DFT results

According to PBE0@PBE, the (100) surface plane of alpha-cristobalite-like carbon dioxide (P4₁2₁2, No. 92) (9.9 Å thick layer) has a theoretical band gap E_g of 7.28 eV.
According to PBEsol, the (11-20) surface plane of ordered HgS₀.₅Se₀.₅ (P3m1, No. 156) (8.5 Å thick layer) has a theoretical band gap E_g of 0.84 eV.
At the r²SCANh level, ordered Zn₀.₂₅Cd₀.₇₅S₀.₇₅Se₀.₂₅ (Amm2, No. 38) shows a theoretical band gap E_g of 2.08 eV.
According to PBE, Al3 Co2 Fe1 Ni2 (I4mm, No. 107) has a theoretical band gap E_g of 0.00 eV.
According to HSE06, Cs2 F1 H5 Mn1 (I4mm, No. 107) has a theoretical band gap E_g of 4.00 eV.
According to PW91, W2GeSi3 (Amm2) has a theoretical band gap E_g of 0.00 eV.
According to PBE, Ge2SSe (P21/m) has a theoretical band gap E_g of 1.12 eV. Experimentally, Ge2SSe (alloy, Pnma) has a band gap of 1.38 eV (polarised absorption and photoreflectance).
According to HSE06@PBE, SnF4 (I4/mmm) has a theoretical band gap E_g of 5.68 eV.
According to HSE06@PBE, the (100) surface of GeSiO4 (Cmmm) (15.3 Å film) has a theoretical band gap E_g of 4.40 eV.
According to HSE06, Ge2 Sc2 Se1 Te4 (Cm, No. 8) has a theoretical band gap E_g of 1.08 eV.
At the HSE06@PBE level, a two-dimensional crystal of 3R-tungsten disulfide (1L) shows a theoretical band gap E_g of 2.47 eV. Experimentally, WS2 (R3m) has an optical gap of 2.02 eV (film, 1 layer, photoluminescence band centre).
At the HSE06@PBE level, the (110) surface plane of ordered Cd₀.₅Zn₀.₅Te (I-42d, No. 122) (11.1 Å thick layer) shows a theoretical band gap E_g of 2.25 eV.
At the HSE06 level, Ge2 S5 Sc2 (P-3m1, No. 164) shows a theoretical band gap E_g of 1.37 eV.
At the PBEsol level, the (010) surface plane of Al1 B3 Ga2 N6 (Cm, No. 8) (4.3 Å thick layer) shows a theoretical band gap E_g of 0.61 eV.
At the r²SCAN+D3(BJ) level, the (11-20) surface plane of MgSnN₂ (magnesium tin nitride) (R3m, No. 160) (5.1 Å thick layer) shows a theoretical band gap E_g of 0.33 eV. Experiment gives bulk MgSnN2 (alloy, Fm-3m) a band gap of 2.3 eV.
According to PBE0@PBE, the (10-10) surface of 4H-SiC (P63mc) (8.0 Å film, hydrogen-capped) has a theoretical band gap E_g of 4.43 eV. When bulk SiC (4H, P63mc) is measured, the band gap is 3.25 eV (300 K).